α-cesium chloride in Pm3̄m (at a pressure of 1.5 GPa) was studied in PBEsol, where its cell volume per atom equals 31.5 Å^3/atom. Experiment gives CsCl (Pm-3m) at ambient pressure a volume of 35.04 Å³/atom (diffraction).

ordered Si₀.₅Ge₀.₂₅Sn₀.₂₅ in P4̄m2 (+1% (001) biaxial strain) was studied in LDA, where its cell volume per atom equals 23.8 Å^3/atom.